Simulation summary

1. Al2SiO4F2 (#43): r2SCAN ρ_calc 3.47 g/cm³, energy relative to the most stable decomposition products 52 meV atom⁻¹, cohesive energy E_c 6.15 eV atom⁻¹; vs measured: Al2SiO4F2 (topaz, Pnma): density 3.5 g/cm³ (pycnite variety)
2. YNi4Pb (F-43m): r2SCAN total magnetic moment per atom 0.00 μ_B/atom
3. Tl2Au2HfSe4 (P42/nnm): r2SCAN+rVV10 ρ_calc 8.83 g/cm³, energy relative to the most stable decomposition products 123 meV atom⁻¹, cohesive energy E_c 3.91 eV atom⁻¹
4. PbYCuSe3 (#63): HSE06 calculated direct band gap 2.16 eV
5. alpha-cadmium(II) sulfate (#31): r2SCANh average volume per atom 12.2 A^3/atom; vs measured: volume 12.12 Å³/atom (diffraction)
6. 1T-Lu2CCl2: r2SCAN+rVV10 compression modulus 46 GPa
7. Ba2SrWO6 (I4/m): r2SCAN heat of formation -2.99 eV atom⁻¹
8. B1 rubidium fluoride: DD-r2SCANH with spin-orbit coupling DD-r²SCANH E_g(min. direct) − E_g(fundamental) 0.12 eV
9. RaAl2Po4 (Cccm): r2SCAN+rVV10 heat of formation -0.76 eV atom⁻¹
10. LaPdAs (#194): r2SCAN+rVV10 ρ_calc 8.01 g/cm³, energy relative to the most stable decomposition products -54 meV atom⁻¹, cohesive energy E_c 5.31 eV atom⁻¹, density of states at the Fermi level 0.12 per eV per atom
11. mercurous tungstate (#15): r2SCAN+D4 ρ_calc 9.53 g/cm³, energy relative to the most stable decomposition products -24 meV atom⁻¹
12. Mn4CuSn2Sb2 (#187): r2SCAN heat of formation -0.09 eV atom⁻¹
13. Re2TcC (#164): PBE ρ_calc 16.13 g/cm³, energy relative to the most stable decomposition products 27 meV atom⁻¹, cohesive energy E_c 7.63 eV atom⁻¹, density of states at the Fermi level 0.47 per eV per atom
14. barium rhodate (#221), double counting: following, kelvin: 600: PBEsol+DMFT at 600 K magnetic-ion contribution to the states at the poorer edge of the DMFT gap (0 if there is no gap or a wide band sets it) 0.0 %
15. CaMo2O7 (#36): r2SCAN+U total magnetic moment per atom 0.00 μ_B/atom
16. Lu2Fe3Co (Pmna): r2SCAN largest local moment 2.60 μB, saturation magnetization 0.88 T, magnitude of the spin polarisation P at the Fermi energy 1 %, ferromagnetic stabilization energy relative to the lowest competing magnetic order 150 meV per magnetic atom
17. Na2HgF6 (#162): r2SCAN ρ_calc 4.71 g/cm³, energy relative to the most stable decomposition products 22 meV atom⁻¹, cohesive energy E_c 2.79 eV atom⁻¹
18. Cs2HgPdCl6 (#225): r2SCAN average volume per atom 27.8 A^3/atom; vs measured: Cs2HgPdCl6 (I4/mmm): volume 30.03 Å³/atom (diffraction)
19. mercurous nitrate (#14): r2SCAN+rVV10 average volume per atom 14.4 A^3/atom; vs measured: HgNO3 (P21): volume 15.12 Å³/atom (diffraction)
20. Pd2AgSi (#123): r2SCAN total magnetic moment per atom 0.00 μ_B/atom
21. K3TmO3 (#12): HSE06 (remark: 4f levels left out) calculated direct band gap 3.73 eV
22. Li8SnSi (#83): PBEsol average volume per atom 16.4 A^3/atom
23. Li3Ni2AlO6 (#12): r2SCAN+U ρ_calc 4.38 g/cm³, energy relative to the most stable decomposition products 3 meV atom⁻¹
24. Sm3MnFe2O9 (#1): r2SCAN (remark: 4f moments left out; the magnetic order is undecided) largest local moment 3.80 μB, saturation magnetization 0.24 T, magnitude of the spin polarisation P at the Fermi energy 11 %, ferromagnetic stabilization energy relative to the lowest competing magnetic order -128 meV per magnetic atom